DFT results

- Hg₃ZnSe₂Te₂ (space group R3m, No. 160): Stillinger-Weber (force field) cell volume per atom 30 Å^3/atom
- cubic Laves phase UIr₂: DFT (PBEsol) cell volume per atom 17 Å^3/atom [experiment: volume 17.64 Å³/atom (diffraction)]
- Nb₄Fe₂NiPtSn₄ (space group I4̄, No. 82): r2SCAN meta-GGA cell volume per atom 18 Å^3/atom
- titanium hafnium carbide (Ti₃HfC₄) (space group Cmmm, No. 65), (001) biaxial strain, ε = -1%: GFN1-xTB (tight binding) cell volume per atom 10 Å^3/atom
- indium gallium aluminum phosphide (InGa₄AlP₆) (space group Pmm2, No. 25), uniaxial strain ∥ [001]: +1%: GFN1-xTB (tight binding) cell volume per atom 23 Å^3/atom
- strontium ruthenium iron oxide (SrRuFeO₆) (space group P3̄1c, No. 163), (0001) biaxial strain, ε = -4.5%: r2SCAN meta-GGA cell volume per atom 13 Å^3/atom
- cesium rubidium potassium arsenide (Cs₃RbK₂As₂) (space group P3m1, No. 156): HSE06 hybrid DFT cell volume per atom 44 Å^3/atom
- magnesium mercury zinc telluride (MgHg₂Zn₃Te₆) (space group Pmm2, No. 25), P = 1 GPa: PET-OMAD-S (machine-learned potential) cell volume per atom 30 Å^3/atom
- Hg₂SnSiP₄ (space group Aem2, No. 39): rVV10 cell volume per atom 25 Å^3/atom
- Ba2ErNbO6 (space group Fm-3m): DFT (PBEsol) cell volume per atom 15 Å^3/atom
- intermetallic TaMoNiAl (space group F4̄3m, No. 216): DFT-LDA cell volume per atom 14 Å^3/atom
- Pb3O4 (space group Pbam), +1% uniaxial strain along [100]: PET-MAD-S 1.6 (machine-learned potential) cell volume per atom 17 Å^3/atom [experiment: unstrained Pb3O4 (P42/mbc): volume 18.20 Å³/atom (293 K, diffraction)]
- intermetallic Co₅Pd₂Ni₅ (space group C2/m, No. 12), (010) biaxial strain, ε = -3%: EAM (force field) cell volume per atom 12 Å^3/atom
- intermetallic TiNb₄ (space group C2/m, No. 12), uniaxial strain ∥ [100]: -1.6%: DFT (PBEsol) cell volume per atom 17 Å^3/atom
- intermetallic CoNiFe₆ (space group Cmmm, No. 65): r2SCAN meta-GGA cell volume per atom 11 Å^3/atom
- aluminum gallium oxide (AlGa₃O₆) (space group R3, No. 146), (0001) biaxial strain, ε = +2%: CHGNet 0.3.0 (machine-learned potential) cell volume per atom 10 Å^3/atom